{"compound": "orthorhombic BaCaPb", "space_group": "No. 62", "system": "at a pressure of 4 GPa", "method": "PET-OMat-S (machine-learned potential)", "V/N [A^3/atom]": 35}
{"compound": "COSe", "space_group": "R3m", "system": "+3% biaxial strain in the (10-10) plane", "method": "HSE06+BSE", "lowest direct exciton binding energy [eV]": 3.760, "energy of the first bright exciton [eV]": 3.952}
{"compound": "monoclinic MoO₆Sr₃", "space_group": "No. 14", "system": "at a pressure of 2 GPa", "method": "DFT (r2SCAN)", "theoretical bandgap energy [eV]": 2.7}
{"compound": "monoclinic Hf₂Ni₂Si₆TiW", "space_group": "No. 8", "method": "LAK", "remark": "doubtful: the average over energy may be far from the value at the Fermi level itself, and can even change the other way", "electronic DOS in a window of about ±0.4 eV centered on the Fermi energy [states/eV per atom]": 0.506}
{"compound": "Ti4AgAl5", "space_group": "P4/mmm", "system": "+0.8% uniaxial strain along [001]", "method": "EAM (force field)", "V/N [A^3/atom]": 17}
{"compound": "orthorhombic BaIrO₂", "space_group": "No. 63", "system": "-1% (010) biaxial strain", "method": "hybrid DFT (HSE06)", "V/N [A^3/atom]": 17}
{"compound": "Tl2BiSbO8", "space_group": "Immm", "method": "MACE-MPA-0 (machine-learned potential)", "minimum optical phonon frequency ω_min at the Γ point (imaginary modes negative) [cm^-1]": 52.91}
{"compound": "tetragonal Ga₄Pd₃RuSr₂", "space_group": "No. 115", "method": "DFT (PBEsol)", "V/N [A^3/atom]": 19}
{"compound": "monoclinic Ca₄HfO₈Pt", "space_group": "No. 10", "system": "(010) in-plane biaxial strain of -4.5%, no out-of-plane cell relaxation", "method": "DFT (r2SCAN)", "mean nearest-neighbor separation [Å]": 2.097, "smallest first-neighbour distance of hafnium [Å]": 2.013, "maximum distance from Hf to its first-shell neighbors [Å]": 2.095}
{"compound": "cubic HI", "space_group": "No. 225", "system": "at a pressure of 1.5 GPa", "method": "r2SCAN+rVV10", "V/N [A^3/atom]": 18, "expt.": "HI (C2/c) at ambient pressure: volume 28.91 Å³/atom (diffraction)"}
{"compound": "hexagonal MgS", "space_group": "No. 186", "system": "P63mc before relaxation", "method": "DFT (r2SCAN)", "total energy with respect to the P3m1 structure [meV/atom]": -1.96}
{"compound": "orthorhombic CdKSe₄SnTl", "space_group": "No. 23", "method": "DFT (PBEsol)", "theoretical Eg (direct) [eV]": 1.742}
{"compound": "orthorhombic Ir₃SnY₃", "space_group": "No. 63", "method": "DFT (r2SCAN)", "theoretical bandgap energy [eV]": 0.0}
{"compound": "zinc-blende GaSb", "space_group": "F-43m", "system": "-2.4% biaxial strain in the (001) plane", "method": "DFT (LDA)", "V/N [A^3/atom]": 27}
{"compound": "tetragonal Ni₄Se", "space_group": "No. 114", "method": "DFT (r2SCAN)", "electronic DOS in a window of about ±0.4 eV centered on the Fermi energy [states/eV per atom]": 0.851}
{"compound": "tetragonal C₄Hf₄Nb", "space_group": "No. 87", "system": "-2% (001) biaxial strain", "method": "DFT (r2SCAN)", "cell length a [Å]": 7.111, "c-axis lattice parameter [Å]": 4.682, "density ρ [g/cc]": 11.99, "mean nearest-neighbor separation [Å]": 2.179, "smallest first-neighbour distance of hafnium [Å]": 2.174, "maximum distance from Hf to its first-shell neighbors [Å]": 2.343}
{"compound": "YIn5AlN7", "space_group": "R3m", "method": "DFT (PBEsol)", "electron band mass [m_0]": 0.12}
{"compound": "Mg3Y3PtCuAl", "space_group": "P-6", "method": "DFT (r2SCAN)", "V/N [A^3/atom]": 22}
{"compound": "monoclinic S₂Sm", "space_group": "No. 14", "method": "rVV10", "closest interatomic contact involving samarium [Å]": 2.844}
{"compound": "hexagonal B₂Ti", "space_group": "No. 191", "system": "using the CrB₂ cell parameters", "method": "hybrid DFT (HSE06)", "theoretical bandgap energy [eV]": 0.0, "expt.": "unstrained B2Ti (P6/mmm): band gap 0 eV (a metal, no gap)"}
{"compound": "orthorhombic Ag₆InMg₅", "space_group": "No. 71", "method": "DFT (PBEsol)", "B0 [GPa]": 76}
{"compound": "AuCu2In2", "space_group": "I4mm", "method": "hybrid DFT (HSE06)", "ΔEf [eV atom⁻¹]": 0.0}
{"compound": "IrRhGe4", "space_group": "P4/mmm", "method": "RPA@r2SCAN", "ΔEf [eV atom⁻¹]": -0.2}
{"compound": "Pt3Ni5Ge3Si5", "space_group": "Cm", "method": "PET-OMat-S (machine-learned potential)", "V/N [A^3/atom]": 14}
{"compound": "tetragonal GaRu₄Sc₅", "space_group": "No. 123", "method": "PET-OMat-S (machine-learned potential)", "V/N [A^3/atom]": 17}
{"compound": "orthorhombic ordered Zr₀.₅Ti₀.₅O₂", "space_group": "No. 47", "system": "+1.2% strain applied along the [010] axis", "method": "DFT (r2SCAN)", "theoretical bandgap energy [eV]": 2.3, "expt.": "unstrained Zr0.5Ti0.5O2 (alloy, Pbcn): band gap 3.65 eV (diffuse reflectance at room temperature)"}
{"compound": "triclinic C₂₂H₁₂Se₄", "space_group": "No. 2", "method": "r2SCAN+rVV10", "hole effective mass (harmonic mean over directions) [m_0]": 2.309}
{"compound": "L1₁-ordered CuPt", "system": "-1% strain applied along the [112̄0] axis", "method": "AM05", "electronic DOS in a window of about ±0.2 eV centered on the Fermi energy [states/eV per atom]": 0.436, "average Fermi velocity [10⁵ m/s]": 7.267}
{"compound": "tetragonal AgTi", "space_group": "No. 123", "method": "rev-vdW-DF2", "V/N [A^3/atom]": 17, "expt.": "volume 17.17 Å³/atom (diffraction)"}
{"compound": "rhombohedral Ag₃CuSe₂", "space_group": "No. 155", "system": "(112̄0) in-plane biaxial strain of -1.5%, no out-of-plane cell relaxation", "method": "r2SCAN+SOC", "E_strain [meV/atom]": 4.720, "average in-plane stress (tensile positive) [GPa]": -2.492}
{"compound": "tetragonal CoMn₃Ni₄", "space_group": "No. 139", "system": "using the Mn₃PtNi₄ cell parameters", "method": "DFT (r2SCAN)", "net magnetization [μ_B/atom]": 1.9}
{"compound": "orthorhombic ordered Rb₂Zr₀.₅Ti₀.₅Bi₂", "space_group": "No. 23", "method": "DFT (PBEsol)", "minimum optical phonon frequency ω_min at the Γ point (imaginary modes negative) [cm^-1]": 27.23}